Simulation summary

Crystal, Symmetry, Case, Method, Remark, Result, experimental value
AlAsSiSe, P3m1, "+2% uniaxial strain along [11-20], other dimensions held", optB88-vdW, -, "energy relative to the unstrained structure 3.353 meV per atom; σ (uniaxial, tension positive) 2.142 GPa", -
MnSnS4, P2/m, -, rVV10, -, net magnetization 0.47 μB per atom, -
orthorhombic magnesium antimonide MgSb2, "Immm, orthorhombic", -, HSEsol+SOC, -, theoretical energy gap 0.00 eV, -
trigonal barium iridium rhodium oxide BaIrRhO6, "P312, trigonal", under uniaxial strain of +1% in the [0001] direction, r2SCAN, -, a 5.266 Å; unit cell dimension c 5.622 Å; mass density 6.498 g/cc; mean NN distance 2.018 Å; average lateral strain -0.148 %, -
tetragonal gallium aluminum nitride GaAl2N3, "I4/mmm, tetragonal", 5 GPa, r2SCAN, -, theoretical Eg (direct) 4.381 eV, "GaAl2N3 (alloy, P63mc): band gap 4.87 eV (film, optical transmittance and reflectance)"
BaCdH2O2At2, Cm, -, rMGGAC, -, effective mass of electrons 0.36 mₑ, -
Mg2Hg2Se3Te, R3m, +2% biaxial strain in the (11-20) plane, vdW-DF3-opt2, without LO-TO splitting, ω_max(Γ) 291 cm⁻¹, -
hexagonal V2NP, "P6_3/mmc, hexagonal", -, PBEsol, without LO-TO splitting, ω_max(Γ) 594 cm⁻¹, -
ZrP2O6F2, P-3m1, -, rVV10, -, Hill-averaged shear modulus GH 29.31 GPa; Hill Young's modulus EH 69.88 GPa; C11 162.6 GPa; C12 54.61 GPa; C13 18.53 GPa, -
orthorhombic barium strontium zinc phosphide BaSrZnP2, "Cmc2_1, orthorhombic", -, HSE06, -, ΔHf -1.06 eV per atom, -
tetragonal intermetallic TiTa3Nb4, "P4/mmm, tetragonal", -, PBEsol, -, C33 245.6 GPa; C44 39.23 GPa; Poisson's ratio (Voigt–Reuss–Hill average) 0.392; longitudinal sound velocity vl (polycrystalline) 4.550 km/s; shear sound speed (polycrystalline) 1.916 km/s; θD from elastic constants 248.7 K, -
trigonal LaH2I, "P-3m1, trigonal", -, LDA, without LO-TO splitting, ω_max(Γ) 1071 cm⁻¹, -
hexagonal ordered Zr2CTe0.5Se0.5, "P-6m2, hexagonal", -, TPSS, -, density of states within about 0.2 eV of the Fermi energy 0.221 states/eV per atom, -
B2AsBi, P-4m2, -, r2SCAN, -, theoretical energy gap 0.49 eV, -
rhombohedral sodium bismuth disulfide (NaBiS2), "R-3m, rhombohedral", -, PBEsol, -, ΔHf -0.55 eV per atom, -
SrInGe, C2/m, -, r2SCAN+D3(BJ), -, density of states within about 0.2 eV of the Fermi energy 0.187 states/eV per atom, -
rhombohedral intermetallic SrCaPt3Zn, "R3m, rhombohedral", "ε = +1.5% along [1-100], all other strain components zero", LDA, -, "density of states within about 0.2 eV of the Fermi energy 0.274 states/eV per atom; energy relative to the unstrained structure 2.977 meV per atom; σ (uniaxial, tension positive) 3.328 GPa", -
tetragonal rubidium barium platinum oxide Rb2BaPtO4, "I-4m2, tetragonal", -, AM05, -, volume 18.7 Å^3/atom, -
Sc5Co4Ni, P4/mmm, +1.6% uniaxial strain along [100], PBEsol, -, volume 14.7 Å^3/atom, -
trigonal InB3N2As2, "P3m1, trigonal", -, PBEsol, -, lowest Γ-point phonon frequency excluding acoustic modes (imaginary reported as negative) -93.77 cm⁻¹, -
monoclinic scandium indium yttrium nitride Sc2InY2N5, "C2/m, monoclinic", -, optB88-vdW, -, hole eff. mass (directional harmonic avg.) 0.554 mₑ, -
rhombohedral ordered In0.625Ga0.375As, "R3m, rhombohedral", -, PET-OMAD-S (machine-learned potential), -, "average lattice thermal conductivity at 300 K 10.73 W/m·K; κ_lat ⊥ c at 300 K 11.75 W/m·K; c-axis κ_lat at 300 K 8.703 W/m·K; mean phonon thermal conductivity κph at 300 K, excluding phonon-isotope scattering 10.78 W/m·K", -
cubic ordered Ba3Sn0.5Ge0.5O, "Fm-3m, cubic", -, CAM-B3LYP, doubtful: the cell and its end members may not have kept one structure, energy relative to the composition-weighted average of Ba3SnO and Ba3GeO in their Pm-3m forms 2.742 meV per atom, -
orthorhombic zirconium tantalum carbide ZrTa2C, "Cmmm, orthorhombic", (001) plane strained biaxially by -1%, PET-OMat-S (machine-learned potential), -, lowest Γ-point phonon frequency excluding acoustic modes (imaginary reported as negative) 124.7 cm⁻¹, -
Ga3AlPSb3, Pmm2, -, PET-OMAD-S (machine-learned potential), -, volume 26.3 Å^3/atom, -
tetragonal intermetallic TaTi4Al5, "P4/mmm, tetragonal", -, HSE06, -, density of states within about 0.2 eV of the Fermi energy 0.549 states/eV per atom, -
trigonal intermetallic PdAuCoSn2, "P3m1, trigonal", -, PET-OMat-S (machine-learned potential), -, C44 22.24 GPa; Poisson's ratio (Voigt–Reuss–Hill average) 0.396; longitudinal sound velocity vl (polycrystalline) 3.644 km/s; shear sound speed (polycrystalline) 1.511 km/s; θD from elastic constants 191.8 K, -
rhombohedral lanthanum aluminium oxide, "R-3c, rhombohedral", +1.5% shear deformation between [1-100] and [11-20], QSGW, -, theoretical energy gap 6.12 eV, "unstrained LaAlO3 (R-3c): band gap 5.6 eV (single crystal, optical measurement)"
rhombohedral indium gallium antimonide In2Ga5Sb7, "R3m, rhombohedral", -, MACE-MPA-0 (machine-learned potential), -, volume 31.6 Å^3/atom, -
ScRh2Ni, P4/mmm, -, r2SCAN, -, basal-plane ρλ 6.822 10⁻¹⁶ Ω m²; c-axis resistivity–mean free path product 7.507 10⁻¹⁶ Ω m², -
tetragonal potassium aluminum telluride KAlTe2, "I4/mcm, tetragonal", -, HSE06, -, theoretical energy gap 2.51 eV, -
Bi2O2S, Pnnm, -0.5% uniaxial strain along [001], r2SCAN, -, volume 18.0 Å^3/atom, -